Computed values

According to LDA, the (1 1 0) Ti4FeZn surface (P4/mmm, tetragonal) (8.3-Å-thick slab) has a magnetic moment of 0.08 μB per atom.
According to HISS, HfUN2 (P4/mmm, tetragonal) has a volume of 12.5 Å³ per atom.
According to MS-PBEl, monoclinic EuNbO4 has a density of states within about 0.4 eV of the Fermi level of 0.487 states/eV per atom, a spin polarisation near the Fermi level of 99.66 % and a largest spin moment on one atom of 5.962 μB.
At the r²SCAN+rVV10 level, a Bi-for-Si substitution in wurtz-stannite MgCu2SiSe4 (site fraction 1/4) shows a net spin moment of the cell of 0.950 μB and a largest spin moment on one atom of 0.110 μB.
According to r²SCAN+SOC, HfTa3N6 (P21/m, monoclinic) has a density of states within about 0.4 eV of the Fermi level of 0.218 states/eV per atom.
According to TPSS, the (010) surface of OsBiSe (P21/c) (6.4 Å film) (remark: doubtful: it includes the strain energy of another functional's geometry) has a surface energy of 0.91 J/m².
At the BEEF-vdW level, the (0 1 0) CuSnBiTe3 surface (P21/m, monoclinic) (8.5-Å-thick slab) shows a theoretical band gap of 0.79 eV.
According to r2SCAN, a Si-for-Ga substitution (site 1 of 2) in ZnGa4GeN6 (Cm, monoclinic) (site fraction 1/12) has a substitution energy of 0.66 eV.
According to r2SCAN, Cs3AlGa2Bi3H3 (R3, rhombohedral) has an electron effective mass of 0.03 electron masses.
According to PBEsol, the (11-20) surface of IrCo3 (P-6m2) (5.2 Å film) has a density of states within about 0.2 eV of the Fermi level of 1.357 states/eV per atom, a spin polarisation near the Fermi level of -47.99 % and a largest spin moment on one atom of 1.891 μB.
At the PBEsol level, the (100) surface of InAl2P2As (I-4m2) (8.0 Å film) shows a surface energy of 0.81 J/m².
According to N12, Li2RaSiS4 (I-42m) (remark: doubtful: it includes the strain energy of another functional's geometry) has a formation energy of -1.28 eV per atom.
At the HSE06 level, the (110) surface of La3NTeSe (P21/m) (11.4 Å film) shows a theoretical band gap of 0.00 eV.
According to N12, the (110) surface of HfZr2Ti2N5 (I4mm) (6.6 Å film) has a work function of 2.15 eV.
According to PBEsol, a neutral Sn vacancy (site 1 of 2) in SnSi2Ge3 (Pm) (24-atom cell) has a mean outward shift of the defect site's first shell of neighbours of -0.333 Å and a largest shift of a host atom of 0.634 Å.
At the PBEsol+D3 level, Cd2ZnSe3 (Cmc21) shows a theoretical band gap of 0.61 eV. As measured, Cd2ZnSe3 (alloy, P63mc) has a band gap of 1.99 eV (295 K, photoluminescence).
At the r2SCAN level, a neutral Al-on-Ti antisite in Ti3Al (P63/mmc) (24-atom cell, Al-rich) shows a formation energy of -0.64 eV.
According to r²SCAN+SOC, Zn substituting for Au in La6AuGa (C2/m) (1 in 4) has a density of states within about 0.4 eV of the Fermi level of 0.964 states/eV per atom.
At the LDA level, CdCl2-type CoCl2 shows a theoretical band gap of 0.00 eV. When it is measured, the optical gap is 3.35 eV (single crystal, charge-transfer absorption edge).
At the LDA level, ordered MnAl1.5Ga1.5 (C222, orthorhombic) shows a magnetic moment of 0.47 μB per atom.
According to r²SCAN+rVV10, SnZnO2 (Pm, monoclinic) has a theoretical smallest direct gap of 1.607 eV.
At the SevenNet-l3i5 (machine-learned potential) level, Ba2Au2Sn (Immm, orthorhombic) shows a lowest optical phonon at the zone centre (negative if imaginary) of 26.10 cm⁻¹.
According to r2SCAN, ordered NbRhAs0.5P0.5 (P21/m, monoclinic) has a volume of 14.8 Å³ per atom.
At the r2SCAN level, Zr5NbBC4 (C2/m) shows a formation energy of -0.87 eV per atom.